DFT results

| formula | symmetry | system | theory | mean atomic volume [Å^3/atom] | experiment |
|---|---|---|---|---|---|
| Sc3Co6CdIn2 | C2/m | - | r2SCAN | 14.6 | - |
| chalcopyrite AgInSe₂ | I4̄2d | -3% uniaxial strain parallel to [110] | r2SCAN+D4 | 27.5 | unstrained AgInSe2 (I-42d): volume 27.27 Å³/atom (diffraction) |
| Re₂Al | I4/mmm | - | r2SCAN | 14.2 | - |
| TaNbWC₃ | Fmm2 | - | HSE06 | 10.7 | - |
| InAl₄P₂Sb₃ | Cm | - | PBEsol | 26.1 | - |
| Cu₂CdGeSSe₃ | Cm | at 2 GPa | PET-OMat-S (machine-learned potential) | 22.2 | - |
| TiSn₃S₈ | P2/m | - | rVV10 | 22.7 | - |
| Li₂HgSe₂ | I4/mmm | - | PET-OMat-S (machine-learned potential) | 24.2 | - |
| Cd₄Mg₂STe₅ | P3m1 | - | PET-OMat-S+D3(BJ) (machine-learned potential) | 32.3 | - |
| AuGaSe₂ | P4̄m2 | - | HSE06 | 24.7 | - |
| NaSbSe2 | R-3m | -1.5% biaxial strain in the (11-20) plane | Hartree-Fock | 27.2 | - |
| CdHgSeTe | R3m | (0001) biaxial strain, ε = +3% | r2SCAN | 33.4 | - |
| Ag2CdGeSeSTe2 | Cm | - | PBEsol | 27.4 | - |
| SrMgSi | Pnma | - | LDA | 23.9 | - |
| Sr₂Ca₂Mg₂SbAsP₂ | Cm | - | r2SCAN | 26.8 | - |
| ZnMoN₂ | P6₃/mmc | (0001) biaxial strain, ε = +0.5% | AM05 | 9.7 | - |
| WMo₂Cr | F4̄3m | (001) biaxial strain, ε = -0.75% | BEEF-vdW | 14.8 | - |
| Zn₃S₂Te | I4̄m2 | - | r2SCAN | 22.3 | - |
| AlB₃As₄ | R3m | at 10 GPa | PET-MAD-S 1.6 (machine-learned potential) | 14.6 | - |
| Ta₃Nb₄ | I4/mmm | - | r2SCAN+SOC | 18.0 | - |
| Ti₂TaNbC₄ | P4mm | - | HISS | 10.5 | - |
| PtSi | Cmcm | - | PBEsol | 15.5 | PtSi (Pnma): volume 14.79 Å³/atom (diffraction) |
| Li₂MgSiSe₄ | I4̄ | - | PBEsol | 23.4 | - |
| CaRu₂GeAs | I4mm | (100) biaxial strain, ε = +0.5% | r2SCAN+SOC | 18.1 | - |